Simulation summary

delta-Y2S3 (P21/m) by r2SCAN0 -> formation energy -2.51 eV per atom; vs experiment: formation enthalpy -1180 kJ/mol (298 K)
kamiokite (Fe₂Mo₃O₈), on the r2SCAN+U structure by r2SCAN with its own U and V -> spin moment of Fe 3.49 μB; vs experiment: ordered moment 4.6 μB (for Fe, 4.2 K, neutron powder diffraction)
full-Heusler Co₂MnGe by DFT-PBEsol -> lattice constant a 5.655 Å; vs experiment: a = 5.75 Å (polycrystal, X-ray diffraction)
BaY2CuO5 (Pnma) by RPBE -> electronic permittivity 6.01
RbPSe₆ (Pca2₁, orthorhombic) by PBE0 -> formation energy -0.40 eV per atom
AlN (F-43m) by PBE+D3 (remark: without LO-TO splitting) -> highest zone-center phonon 654 cm⁻¹; vs experiment: AlN (F-43m): highest zone-centre phonon 646 cm⁻¹ (film, infrared spectroscopic ellipsometry)
potassium hexaboride (Pm-3m, cubic) by MS2 -> lattice constant a 4.198 Å; vs experiment: a = 4.232 Å (CaB6 type, 300 K, X-ray diffraction)
marcasite-type OsAs₂ by r2SCAN+D4 -> theoretical band gap 0.81 eV; vs experiment: band gap 0.9 eV (powder, 300 K, optical reflectance)
KZn4(BO3)3 (P2/c) by DFT (LDA) -> lattice constant a 6.819 Å, lattice constant b 4.941 Å, lattice constant c 12.226 Å, cell angle β 92.60 degrees
Ag3VO4 (C2/c) by vdW-DF-cx -> theoretical band gap 0.82 eV
Th₇Rh₃ (P6₃mc, hexagonal) by vdW-DF-cx -> formation energy -0.54 eV per atom; vs experiment: formation enthalpy -757.3 kJ/mol (hexagonal, 298 K)
nickel monoxide (Fm-3m, cubic) by PBEsol+U, on the crystal relaxed again in that -> highest phonon at Γ with LO-TO splitting 573 cm⁻¹, LO phonon at Γ 573 cm⁻¹; vs experiment: zone-centre LO phonon 580 cm⁻¹
NaB15 (Imma) by optB88-vdW -> lattice constant a 5.844 Å, lattice constant b 10.275 Å, lattice constant c 8.455 Å; vs experiment: a = 5.847, b = 10.298, c = 8.415 Å (diffraction, on the paper's own axes)
CePt (Cmcm) by DFT-HSE06 -> formation energy -1.30 eV per atom; vs experiment: formation enthalpy -207.6 kJ/mol (298 K, high temperature calorimetry)
Zr₅Ge₃ (P6₃/mcm, hexagonal) by r2SCAN+rVV10 -> magnetic moment 0.00 μB per atom
frankdicksonite (barium difluoride) by revPBE -> static dielectric constant 10.4; vs experiment: static permittivity 7.2